In the lab, TaS2 (2H, P63/mmc) shows a highest zone-centre phonon of 404 cm⁻¹ (single crystal, 300 K, Raman spectroscopy). When TaS2 (R-3m) is calculated with HSE06+D3(BJ) (remark: without LO-TO splitting), the ω_max(Γ) is 404 cm^-1.